RbCaSbI6 (P312, no. 149), -0.75% biaxial strain in the (0001) plane / HSE06 / a-axis lattice constant: 7.904 angstrom / length of lattice vector c: 8.257 angstrom / mass density: 3.749 g/cm³ / average distance from each atom to its closest neighbor: 3.118 angstrom / smallest first-neighbour distance of rubidium: 3.731 angstrom / distance from Rb to its farthest first-shell neighbor: 3.731 angstrom
Hf3TaC4 (P4/mmm) / PET-MAD-S 1.6 (machine-learned potential) / K0: 229 GPa
Y2In2Se5S (Cm, no. 8) / rVV10 / average volume per atom: 28.9 Å^3/atom
ScInAl2N4 (R-3m, no. 166) / PET-OMAD-S (machine-learned potential) / average volume per atom: 10.1 Å^3/atom
CuPSe (Pnma, no. 62) / PBEsol / lowest optical phonon frequency at Γ (imaginary shown as negative): 45.00 cm-1
Fe2Cu3 (I4/mmm, no. 139) / EAM (force field) (remark: without LO-TO splitting) / highest Γ-point phonon frequency: 259 cm-1
Bi2O2Se (I4/mmm, no. 139) / WC / average volume per atom: 18.2 Å^3/atom [measured: volume = 18.49 Å³/atom (diffraction)]
Ca3GeF2 (Cmcm) / LDA (remark: doubtful) / effective mass of electrons: 0.20 m0
Y2ScInN4 (P4/mmm) / PET-MAD-S 1.6 (machine-learned potential) / K0: 168 GPa
AlB4P3As2 (R3m, no. 160), at 6 GPa / r2SCAN / a-axis lattice constant: 3.344 angstrom / length of lattice vector c: 41.90 angstrom / mass density: 3.842 g/cm³ / average distance from each atom to its closest neighbor: 1.997 angstrom
SrTlClBr2 (P21/m) / PBEsol / average volume per atom: 33.6 Å^3/atom
Cd2PAt (I-42d, no. 122) / PBEsol / average volume per atom: 32.1 Å^3/atom
D019 MoIr3 / TPSS / average volume per atom: 14.5 Å^3/atom [measured: volume = 14.29 Å³/atom (diffraction)]
HgTl2PbBr4 (C2/m, no. 12), -2.25% biaxial strain in the (010) plane / r2SCAN / a-axis lattice constant: 13.55 angstrom / b-axis lattice constant: 4.641 angstrom / length of lattice vector c: 9.247 angstrom / mass density: 6.974 g/cm³ / average distance from each atom to its closest neighbor: 3.120 angstrom / smallest first-neighbour distance of thallium: 3.210 angstrom
Ti4GaIn (P-6m2) / HSE06 / second-order elastic constant C44: 68.09 GPa / Poisson's ratio (Hill): 0.265 / longitudinal acoustic velocity (polycrystalline average): 5.990 km/s / isotropic aggregate VS: 3.389 km/s / elastic-constant Debye temperature TD: 435.4 K
Ca2AgY (P4mm, no. 99) / PET-OMAD-S (machine-learned potential) / average volume per atom: 30.7 Å^3/atom